First-principles data

When ZrSnSi$_2$O$_8$ (I-4, No. 82) (under biaxial strain of +1.5% in the (001) plane) is calculated with DFT-HSE06, the calculated E$_{gap}$ is 4.62 eV.

We ran DFT-HSE06 on RbKCl2F12 (R-3) (+2% biaxial strain in the (11-20) plane, other dimensions held) and found that its calculated E$_{gap}$ is 4.66 eV.

We ran DFT (LDA) on V$_2$ReAl (P4$_2$/mmc, No. 131) and found that its V/N is 13.3 Å3/atom.

When Ta2W3C2N3 (Amm2) (-4.5% biaxial strain in the (010) plane, other dimensions held) is calculated with DFT-r2SCAN, the N(E) within ~0.2 eV of E$_F$ is 0.166 states/eV per atom, the E$_{strained}$ − E$_{unstrained}$ is 150.1 meV per atom and the average of the two in-plane principal stresses (tension taken as positive) is -55.49 GPa.

We ran WC on AuSn$_4$InSb$_4$ (P2, No. 3) and found that its N(E) within ~0.2 eV of E$_F$ is 0.501 states/eV per atom.

When CsScS$_2$ (R-3m, No. 166) is calculated with DFT (LDA), the calculated E$_{gap}$ is 1.45 eV.

We ran GW (G0W0 from HSE06) on orthorhombic lead chloride (sheared by +0.75% between the [010] and [100] axes) and found that its calculated smallest valence-to-conduction band gap at the same k-point is 5.814 eV. Experimentally, PbCl2 (Pnma) has a band gap of 4.86 eV (probably a direct gap, at an unstated temperature, from optical spectra, on microcrystals embedded in NaCl).

When CoAl$_2$Sn$_2$ (C2/m, No. 12) is calculated with MACE-MPA-0 (machine-learned potential), the incompressibility is 74 GPa.

When KRhAu$_3$C$_6$N$_6$ (P312, No. 149) is calculated with DFT-PBEsol, the N(E) within ~0.4 eV of E$_F$ is 0.276 states/eV per atom, the spin polarization near E$_F$ is 29.65 % and the maximum atom-resolved spin moment is 0.417 μB.

We ran DFT-HSE06 on RbLiMoO4 (P31c) (+1% biaxial strain in the (0001) plane) (remark: doubtful) and found that its direction-averaged hole mass m$_h$ (harmonic mean) is 3.837 m_e.

When CaCo$_2$Sn$_7$ (I4/mmm, No. 139) is calculated with DFT-HSE06, the ΔH$_f$ is -0.03 eV/atom.

We ran PBEsol+DMFT on Mo$_3$VS$_8$ (P-6m2, No. 187) (+1.5% biaxial strain in (0001), no Poisson relaxation) and found that its long-time d-shell moment in the paramagnet (maximum over sites) is 0.516 μB, its instantaneous d-shell moment (maximum over sites) is 1.823 μB and its mass enhancement factor is 1.507.